Simulation summary

Formula, Symmetry, Case, Theory, Remark, Highest zone-center phonon [cm-1], observed
Sr2SiO4, #11, -, r2SCAN, without LO-TO splitting, 921, -
PoO2, Fm-3m, -, r2SCAN, without LO-TO splitting, 465, -
SrCu2O2, I41/amd, "+1.6% uniaxial strain along [110], other dimensions held", r2SCAN, without LO-TO splitting, 601, -
MgIr2Sn2, #164, "+1.5% biaxial strain in the (11-20) plane, other dimensions held", HSE06, without LO-TO splitting, 292, -
LiAlI4, #82, -1% biaxial strain in the (100) plane, PBEsol, without LO-TO splitting, 336, -
MgTiO3, #36, -, rigid-ion Morse (force field), without LO-TO splitting, 837, "MgTiO3 (R-3): highest zone-centre phonon 714 cm⁻¹ (powder, 293 K, Raman spectroscopy)"
SnGeN2, I-42d, -, HSE06, without LO-TO splitting, 820, -
Ca2In2S5, #164, +0.8% biaxial strain in the (0001) plane, PET-MAD-S 1.6+D3(BJ) (machine-learned potential), without LO-TO splitting, 402, -
Sr2TeH2, I4/mmm, -, r2SCAN, without LO-TO splitting, 908, -
ScNi4In, #65, -, r2SCAN, without LO-TO splitting, 347, -
K3MgCoBiO6, #5, -, PET-OMat-S (machine-learned potential), without LO-TO splitting, 507, -
SnPtS2Se2, #164, -, r²SCAN+D3(BJ), without LO-TO splitting, 344, -
ordered Sn0.5Ge1.5C, #8, at 2 GPa, r2SCAN, without LO-TO splitting, 979, -
NiSi, P63/mmc, -, r2SCAN, without LO-TO splitting, 366, "NiSi (Pnma): highest zone-centre phonon 398 cm⁻¹ (film, Raman scattering at room temperature)"
MgIn2GeN4, I-42m, -, PET-OMAD-S (machine-learned potential), without LO-TO splitting, 666, -
B6P2AsSb3, #156, -, r2SCAN, without LO-TO splitting, 756, -